Simulation summary

According to r2SCAN meta-GGA, orthorhombic CaNiRu₂B₂ (calcium nickel ruthenium boride) in Imma has a volume of 12.4 Å³/atom.

At the r2SCAN meta-GGA level, tetragonal CoPd₂Be₂ intermetallic in I4/mmm shows a volume of 10.9 Å³/atom.

According to r2SCAN meta-GGA, monoclinic Al1 B2 F1 O5 Pb1 in Cm has a volume of 11.8 Å³/atom.

At the r²SCAN+U level, orthorhombic BaTm₂NiO₅ (barium thulium nickel oxide) in Immm shows a volume of 13.2 Å³/atom. As measured, it has a volume of 13.41 Å³/atom (diffraction).

At the r2SCAN meta-GGA level, monoclinic Li₂Mn₂Hg₁₃O₃ (lithium manganese mercury oxide) in P2/m shows a volume of 21.0 Å³/atom.

According to r2SCAN meta-GGA, orthorhombic AuCd intermetallic in Cmcm has a volume of 19.4 Å³/atom. Measurements on AuCd (Pm-3m) find a volume of 18.30 Å³/atom (diffraction).

At the r2SCAN meta-GGA level, tetragonal Ba2 Cu3 Fe1 O8 Sr2 in P4̄m2 shows a volume of 14.7 Å³/atom.

At the r2SCAN meta-GGA level, trigonal NaPd₂H₂ (sodium palladium hydride) in P3̄m1 shows a volume of 11.1 Å³/atom.